Simulation summary

Calculations on hexagonal AgLaO₂ (space group P6₃/mmc) (at 20 GPa) with BLYP yield a lowest zone-centre optic mode frequency (negative when imaginary) of -30.61 cm-1, a mean electronic dielectric constant ε∞ of 4.910, a mean long-wavelength refractive index of 2.216 and an optical birefringence (extraordinary minus ordinary) of -0.066. With MACE-MPA-0 (machine-learned potential), we obtain for rhombohedral ZnCuO₂ (space group R3m) a lowest zone-centre optic mode frequency (negative when imaginary) of 69.01 cm-1. Calculations on hexagonal BAs (space group P6₃/mmc) (+0.5% biaxial strain in the (0001) plane) with DFT-LDA yield a lowest zone-centre optic mode frequency (negative when imaginary) of 22.99 cm-1. With DFT (PBEsol), we obtain for trigonal AlGaNP (space group P3m1) (+2% biaxial strain in the (0001) plane, other dimensions held) a lowest zone-centre optic mode frequency (negative when imaginary) of 118.3 cm-1. With DFT (PBE), we obtain for an ultrathin sheet of NbSe₂ (+1.5% uniaxial strain in its plane, at right angles to a shortest lattice vector) a lowest zone-centre optic mode frequency (negative when imaginary) of 123.0 cm-1. Calculations on orthorhombic GeSiO₄ (space group Cmmm) with r2SCAN meta-GGA yield a lowest zone-centre optic mode frequency (negative when imaginary) of 194.7 cm-1 and a mean electronic dielectric constant ε∞ of 3.608. Calculations on tetragonal WSi₂ (space group I4/mmm) (-0.75% uniaxial strain along [100]) with DFT (PBE) yield a lowest zone-centre optic mode frequency (negative when imaginary) of 255.3 cm-1. Calculations on rock-salt InN (+1.6% uniaxial strain along [001]) with MACE-MPA-0 (machine-learned potential) yield a lowest zone-centre optic mode frequency (negative when imaginary) of 130.8 cm-1. With DFT (PBEsol), we obtain for Ba2LaVO6 (space group C2/m) a lowest zone-centre optic mode frequency (negative when imaginary) of 41.92 cm-1. Calculations on omega-Nb (space group P6/mmm) with DFT (PBEsol) yield a lowest zone-centre optic mode frequency (negative when imaginary) of -173.8 cm-1. Calculations on cubic diamond (C) (-1% uniaxial strain along [001]) with LCBOP (force field) yield a lowest zone-centre optic mode frequency (negative when imaginary) of 1049 cm-1. Calculations on trigonal Zn₅PbS₃Se₃ (space group P3m1) with MACE-MPA-0 (machine-learned potential) yield a lowest zone-centre optic mode frequency (negative when imaginary) of 11.79 cm-1. Calculations on hexagonal B₂NAs (space group P-6m2) with DFT-LDA yield a lowest zone-centre optic mode frequency (negative when imaginary) of -309.0 cm-1. Calculations on tetragonal TaTiCN (space group P4/mmm) with DFT (PBE) yield a lowest zone-centre optic mode frequency (negative when imaginary) of 209.2 cm-1. Calculations on tetragonal PbYPS (space group P4/mmm) (+2.4% biaxial strain in the (001) plane, other dimensions held) with DFT (PBE) yield a lowest zone-centre optic mode frequency (negative when imaginary) of 54.49 cm-1. With DFT (PBE), we obtain for zinc-blende ZnS (space group F-43m) (+3.6% shear strain between [001] and [110]) a lowest zone-centre optic mode frequency (negative when imaginary) of 255.6 cm-1, a mean electronic dielectric constant ε∞ of 5.936 and a mean long-wavelength refractive index of 2.436. Experiment gives unstrained ZnS (F-43m) an electronic permittivity of 5.13 and a refractive index of 2.37 (at 589 nm). Calculations on orthorhombic Ti₂La₂O₇ (space group Cmc2₁) (-1.5% biaxial strain in the (010) plane, other dimensions held) with DFT (PBEsol) yield a lowest zone-centre optic mode frequency (negative when imaginary) of 47.74 cm-1. Calculations on an ultrathin sheet of WTeSe (+0.75% biaxial strain in its plane) with Stillinger-Weber (force field) yield a lowest zone-centre optic mode frequency (negative when imaginary) of 96.07 cm-1. Calculations on δ-WN (+0.75% uniaxial strain along [11-20]) with MACE-MPA-0 (machine-learned potential) yield a lowest zone-centre optic mode frequency (negative when imaginary) of 464.2 cm-1. With DFT (PBE), we obtain for orthorhombic In₃AsSb₂ (space group Imm2) (-1.5% uniaxial strain along [100]) a lowest zone-centre optic mode frequency (negative when imaginary) of 39.29 cm-1. With PET-OMat-S (machine-learned potential), we obtain for Li2La2SnSi2 (space group Cmc21) a lowest zone-centre optic mode frequency (negative when imaginary) of 54.98 cm-1. With PW91, we obtain for TiO2 (space group P3221) a lowest zone-centre optic mode frequency (negative when imaginary) of -43.53 cm-1. Calculations on trigonal B₂AlP₂As (space group P3m1) with PBE+D3 yield a lowest zone-centre optic mode frequency (negative when imaginary) of 105.0 cm-1. Calculations on an ultrathin sheet of SnS (+3.2% uniaxial strain along a shortest lattice vector) with PET-OMat-S (machine-learned potential) yield a lowest zone-centre optic mode frequency (negative when imaginary) of 42.32 cm-1.